## Ta₂TiWCo₈ (P-4m2), 4 GPa
GGA-PBEsol results
589 nm reflectivity: 63.23 %
index of refraction n for 589 nm light: 2.727
absorption index k at 589 nm: 3.972
index of refraction n for 193 nm light: 1.246
absorption index k at 193 nm: 2.525

## Pd₇PbSb₂ (Fmmm)
r²SCAN results
589 nm reflectivity: 62.24 %
index of refraction n for 589 nm light: 2.270
absorption index k at 589 nm: 3.654
index of refraction n for 193 nm light: 1.296
absorption index k at 193 nm: 1.710

## Hf₅VC₆ (C2/m)
r²SCAN results
589 nm reflectivity: 44.98 %
index of refraction n for 589 nm light: 3.549
index of refraction n for 193 nm light: 1.927

## Ba2Bi2O5 (P21/c)
HSE06+BSE results
589 nm reflectivity: 17.52 %
index of refraction n for 589 nm light: 2.439

## Cu₅AgP (P4/mmm)
GGA-PBEsol results
589 nm reflectivity: 64.51 %
index of refraction n for 589 nm light: 1.990
absorption index k at 589 nm: 3.673
index of refraction n for 193 nm light: 1.207
absorption index k at 193 nm: 1.643

## CaMgCu2Sb2 (P-3m1)
GGA-PBEsol results
589 nm reflectivity: 51.83 %
index of refraction n for 589 nm light: 4.859
absorption index k at 589 nm: 2.454
index of refraction n for 193 nm light: 1.147
absorption index k at 193 nm: 2.290

## PdAuSn (F-43m)
GGA-PBEsol results
remark: doubtful: two programs disagree under PBEsol
589 nm reflectivity: 64.32 %
index of refraction n for 589 nm light: 1.181
index of refraction n for 193 nm light: 1.123

## Sc₄AlInSi₄ (P4/m)
mBEEF results
589 nm reflectivity: 52.32 %
index of refraction n for 589 nm light: 3.837
absorption index k at 589 nm: 2.965
index of refraction n for 193 nm light: 1.582
absorption index k at 193 nm: 2.430

## TiSe (Pnma), ε_biax = -3.6% in the (001) plane
GGA-PBEsol results
589 nm reflectivity: 48.18 %
index of refraction n for 589 nm light: 2.750
absorption index k at 589 nm: 2.677
index of refraction n for 193 nm light: 2.200
absorption index k at 193 nm: 2.387

## GeH4 (Pmma)
mTASK results
589 nm reflectivity: 68.58 %
absorption index k at 589 nm: 1.121
index of refraction n for 193 nm light: 1.453
absorption index k at 193 nm: 0.594

## cabriite (Pd₂CuSn)
GGA-PBEsol results
589 nm reflectivity: 62.13 %
index of refraction n for 589 nm light: 2.528
absorption index k at 589 nm: 3.776
index of refraction n for 193 nm light: 1.464
absorption index k at 193 nm: 1.848

## HfCuSn (Pnma)
GGA-PBEsol results
589 nm reflectivity: 47.74 %
index of refraction n for 589 nm light: 3.515
absorption index k at 589 nm: 2.553
index of refraction n for 193 nm light: 1.442
absorption index k at 193 nm: 2.674

## Co₂FePtNi₂ (P4mm)
MS1 results
589 nm reflectivity: 65.36 %
index of refraction n for 589 nm light: 2.933
absorption index k at 589 nm: 4.289
index of refraction n for 193 nm light: 1.319
absorption index k at 193 nm: 1.762

## FePdP (P4/nmm)
revTPSS results
589 nm reflectivity: 47.07 %
index of refraction n for 589 nm light: 3.335
absorption index k at 589 nm: 2.532
index of refraction n for 193 nm light: 2.033
absorption index k at 193 nm: 1.569

## Ti₄PbSn (P-6m2)
r²SCAN results
589 nm reflectivity: 52.50 %
index of refraction n for 589 nm light: 3.300
absorption index k at 589 nm: 3.050
absorption index k at 193 nm: 2.900

## VS₂ (Fmm2)
r2SCAN+D3(BJ) results
589 nm reflectivity: 42.22 %
index of refraction n for 589 nm light: 3.924
absorption index k at 589 nm: 1.709
index of refraction n for 193 nm light: 1.074
absorption index k at 193 nm: 1.938

## Pd₂In₃ (P-3m1), +2.4% (0001) biaxial strain, out-of-plane dimension fixed
GGA-PBEsol results
589 nm reflectivity: 60.94 %
index of refraction n for 589 nm light: 2.809
absorption index k at 589 nm: 3.776
index of refraction n for 193 nm light: 1.103
absorption index k at 193 nm: 1.953

## Cd₂Cu₂PAs (P-6m2)
r²SCAN results
589 nm reflectivity: 46.24 %
index of refraction n for 589 nm light: 3.318
absorption index k at 589 nm: 2.458
index of refraction n for 193 nm light: 1.103
absorption index k at 193 nm: 2.162

## MgZnGa₂Al₂O₈ (Imm2), ε_biax = -1% in the (001) plane
G0W0+BSE results
589 nm reflectivity: 9.016 %
index of refraction n for 589 nm light: 1.858

## MnCo₅Al₄ (P4/mmm), 5 GPa
r²SCAN results
589 nm reflectivity: 45.59 %
index of refraction n for 589 nm light: 3.039
absorption index k at 589 nm: 2.455
index of refraction n for 193 nm light: 1.966
absorption index k at 193 nm: 1.927

## face-centered tetragonal In, uniaxially strained by +1% along [001]
GGA-PBEsol results
589 nm reflectivity: 88.69 %
index of refraction n for 589 nm light: 1.160
absorption index k at 589 nm: 6.028
index of refraction n for 193 nm light: 0.115
absorption index k at 193 nm: 1.792
experiment: unstrained In (I4/mmm): refractive index = 1 (at 488 nm)

## PdNi₂B (Cmcm), ε_biax = -1% in the (001) plane
r²SCAN results
589 nm reflectivity: 63.22 %
index of refraction n for 589 nm light: 2.264
absorption index k at 589 nm: 3.737
index of refraction n for 193 nm light: 1.598
absorption index k at 193 nm: 1.769

## Hf₂Pt₃Si₄ (P-3m1)
N12 results
589 nm reflectivity: 45.49 %
index of refraction n for 589 nm light: 3.616
absorption index k at 589 nm: 2.286
index of refraction n for 193 nm light: 2.281
absorption index k at 193 nm: 2.042

## ordered Sc₀.₂Al₀.₈N (Immm), -3.6% (001) biaxial strain, out-of-plane dimension fixed
HSE06 results
589 nm reflectivity: 15.81 %
index of refraction n for 589 nm light: 2.320
absorption index k at 589 nm: 0.000
index of refraction n for 193 nm light: 2.688
absorption index k at 193 nm: 0.587
experiment: Sc0.2Al0.8N (wurtzite, P63mc): refractive index = 2.124 (film, at 1550 nm, in the basal plane, prism coupling)

## LaGaSn (P6/mmm)
r²SCAN results
589 nm reflectivity: 59.20 %
index of refraction n for 589 nm light: 2.661
absorption index k at 589 nm: 3.561
index of refraction n for 193 nm light: 1.109
absorption index k at 193 nm: 2.408

## ReNi₇ (P-6m2)
MS-B86bl results
589 nm reflectivity: 69.02 %
index of refraction n for 589 nm light: 3.347
absorption index k at 589 nm: 4.931
index of refraction n for 193 nm light: 1.557
absorption index k at 193 nm: 1.619

## AlBPSb (Pm)
N12 results
589 nm reflectivity: 38.43 %
index of refraction n for 589 nm light: 4.200
absorption index k at 589 nm: 0.495
index of refraction n for 193 nm light: 1.284
absorption index k at 193 nm: 2.765

## CaGaNO (Pca21)
HSE06+BSE results
remark: doubtful
589 nm reflectivity: 13.69 %

## MgTaOs₂ (P4/mmm)
optPBE-vdW results
589 nm reflectivity: 53.55 %
index of refraction n for 589 nm light: 4.845
absorption index k at 589 nm: 2.750
index of refraction n for 193 nm light: 1.388
absorption index k at 193 nm: 2.560

## ScGeIO₆ (P312), at the lattice parameters of ScPbIO₆
HSE06+BSE results
589 nm reflectivity: 16.57 %
index of refraction n for 589 nm light: 2.373

## Zr₄S₂Se₅Te (P3m1)
optPBE-vdW results
589 nm reflectivity: 44.99 %
index of refraction n for 589 nm light: 2.949
absorption index k at 589 nm: 2.419
index of refraction n for 193 nm light: 1.423
absorption index k at 193 nm: 1.798

## Nb₅MoSi₂ (P-4m2)
r²SCAN results
589 nm reflectivity: 56.27 %
index of refraction n for 589 nm light: 3.823
absorption index k at 589 nm: 3.421
index of refraction n for 193 nm light: 1.755
absorption index k at 193 nm: 2.453